DFT results

Formula, Symmetry, System, Theory, Remark, Result, measured
PbLaGaTiO6, "R3, No. 146", -, r2SCANh, without LO-TO splitting, top optical phonon 781 cm-1, -
MnFeCo4GaSi, P4/mmm, (111) surface, DFT-r2SCAN, -, work function 4.30 eV, -
Ca3Ga4C6, "P6/mmm, No. 191", (0001) face, DFT-r2SCAN, -, surface energy 0.54 J/m2, -
HfSnO4, "Cmmm, No. 65", -, "a photodiode's simulation (drift-diffusion, with HSE06's gap and AMSET on r2SCAN's bands)", -, photodiode bandwidth 6.51 GHz; bandwidth-efficiency product 6.51 GHz; saturation current density 882.1 A/cm²; quantum efficiency at 193 nm 100 %, -
HfZr3N4, "P3m1, No. 156", -, DFT-r2SCAN, -, energy of formation -1.81 eV/atom, -
Au3Sn2Sb, "P63/mmc, No. 194", (10-16) face, r2SCAN+rVV10, -, surface energy 0.76 J/m2, -
λ-Ta2O5, Pbam, -, r2SCANh, -, calculated band gap 3.55 eV, "Ta2O5 (Amm2): band gap = 4.0 eV (powder, diffuse reflectance)"
Ag3Ge2Si3P6, "I-43m, No. 217", "temperature: 900, bands: hse06, carriers: holes, doping: 19", phonons at Γ and the response to a field (r2SCAN), -, "static permittivity, as AMSET was given it 18.5; polar phonon's effective energy 17 meV", -
MgBe5As2Se3, Imm2, -, r2SCAN+rVV10, -, net moment 0.00 μB/atom, -
Sr2CaPbSe4, "P4/mmm, No. 123", (201) face, r2SCAN+rVV10, -, surface energy 0.65 J/m2, -
CuAl2-type Ta2Ni, I4/mcm, -, DFT-r2SCAN, -, shear modulus 98 GPa; Young's modulus 258 GPa, -
Bi2AlTe3, "P-3m1, No. 164", -, r2SCAN+D4, -, calculated band gap 0.51 eV, -
LiLa2O3, Immm, -, anisotropic Eliashberg theory in PBEsol, -, superconducting temperature by anisotropic Eliashberg theory 1.1 K, -
La3Ga2AlCr2O12, "P1, No. 1", -, Boltzmann equation in r2SCAN, without scattering by spins, ratio of the best direction's lattice thermal conductivity to the worst's at 300 K by the Boltzmann equation in r2SCAN 1.21; lattice thermal conductivity in r2SCAN at 300 K in the worst direction 3.50 W/(m K); mean lattice thermal conductivity at 300 K by the Boltzmann equation in r2SCAN 3.89 W/(m K), -
SiS, "Cmc21, No. 36", -, "AMSET without the carriers' screening of phonons (r2SCAN's bands fitted to HSE06's, with spin-orbit coupling)", -, mobility of holes at 900 K by AMSET 18 cm²/(V s); peak power factor with holes at 900 K by AMSET 11.1 μW/(cm K²); Seebeck coefficient with 10¹⁹ holes per cm³ at 900 K by AMSET 407 μV/K; peak figure of merit with holes at 900 K for an assumed lattice 0.70; mobility of holes at 900 K by AMSET along the second-best axis 8 cm²/(V s); rate at which polar phonons scatter holes in the pure crystal at 900 K 171.0 per ps, -
LaBi2, "Cmce, No. 64", -, r2SCAN+rVV10, -, shear modulus 24 GPa; Young's modulus 64 GPa, -